SnCoTe [P2₁/c] / r2SCAN meta-GGA / D_calc: 8.239 g cm⁻³ / mean nearest-neighbour distance: 2.539 Å / lattice constant a: 6.546 Å / cell length b: 6.418 Å / lattice parameter c: 6.608 Å / lattice parameter β (conventional cell): 117.6 deg
CuZnP2O7 [C2/m] / HSE06 hybrid DFT (remark: not the ground state) / magnetic moment per atom: 0.09 Bohr magnetons per atom
Sn₂NbZrSe₈ [Pm] / rev-vdW-DF2 / ΔEf: -0.67 eV atom⁻¹
CuSr [P6₃/mmc] / PBEsol+D3(BJ) / average volume per atom: 27.8 Å³ per atom
EuCsTe₂ [P6₃/mmc], -1.2% [0001] uniaxial strain / r2SCAN meta-GGA / density of states within about 0.2 eV of the Fermi energy: 0.774 states/eV per atom / spin polarisation of the electronic states near the Fermi level: 77.96 % / maximum local spin moment: 6.288 μ_B / energy relative to the unstrained structure: 0.594 meV atom⁻¹ / stress along the uniaxial loading direction (positive for tension): -0.332 GPa
CaH₂Se₂ [P3̄m1] / HSE06 hybrid DFT / calculated smallest direct gap: 4.203 eV
RuLaC₂ [Amm2] / PBEsol+DMFT / max. long-lived d moment (PM state): 0.138 μ_B / maximum equal-time d-shell moment: 1.541 μ_B / m*/m_band: 1.111
Sr2Cu2O5 [Pbam], -3% uniaxial strain along [001], other dimensions held / DFT (PBEsol) / density of states within about 0.4 eV of the Fermi energy: 0.427 states/eV per atom / energy relative to the unstrained structure: 7.964 meV atom⁻¹ / stress along the uniaxial loading direction (positive for tension): -7.766 GPa
PtPdNb₁₀ [C2/m] / DFT-LDA (remark: doubtful: it includes the strain energy of another functional's geometry) / ΔEf: -0.16 eV atom⁻¹
Pt₃V [Pmmn] / r2SCAN meta-GGA / ΔEf: -0.50 eV atom⁻¹ [measured: Pt3V (I4/mmm): formation enthalpy -110 kJ/mol (direct synthesis calorimetry at 1473 K)]
gamma′-Co₃Ti, -3% biaxial strain parallel to (110) / PET-OMat-S (machine-learned potential) / energy relative to the unstrained structure: 25.19 meV atom⁻¹ / mean in-plane stress (negative in compression): -12.55 GPa
AlWV₂ [P4₂/mmc] / DFT (PBEsol) / average volume per atom: 14.2 Å³ per atom
B₅N₄P [I4̄m2] / MACE-MPA-0 (machine-learned potential) (remark: doubtful: it relaxed to a cell whose proportions differ from the given one's by over 8%) / ΔEf: -0.82 eV atom⁻¹
Li₂IrAl [I4/mmm] / DFT (PBEsol) / average volume per atom: 13.7 Å³ per atom
Ag₂Ir₂Ca₃SrN₂ [Fmmm] / DFT-LDA / density of states within about 0.4 eV of the Fermi energy: 0.382 states/eV per atom
AlV₂ [I4/mcm] / DFT-LDA (remark: doubtful: it includes the strain energy of another functional's geometry) / ΔEf: 0.10 eV atom⁻¹
InFeGaF6 [C2], spins parallel / HSE06 hybrid DFT / calculated energy gap: 3.48 eV
HfTi2PdNi3As4 [Pm] / r2SCAN meta-GGA / Debye temperature from elastic wave velocities: 374.8 K
Cu₄IrTi [F4̄3m] / WC / density of states within about 0.2 eV of the Fermi energy: 0.795 states/eV per atom
TaLa₂SrO₆ [R3̄], keeping the SrLa₂RuO₆ lattice / DFT (PBEsol) / density of states within about 0.2 eV of the Fermi energy: 0.467 states/eV per atom
MnCu14Sn [P4/mmm] / MACE-MPA-0 (machine-learned potential) / ΔEf: 0.04 eV atom⁻¹
CsSbH [C2/m] / PET-MAD-S 1.6 (machine-learned potential) / average volume per atom: 35.5 Å³ per atom
YLaO₂Te [I4mm] / r2SCAN meta-GGA / calculated energy gap: 2.01 eV
BiCu₆SbSe₈ [Amm2], +2.4% biaxial strain parallel to (001) / r2SCAN meta-GGA / average volume per atom: 23.4 Å³ per atom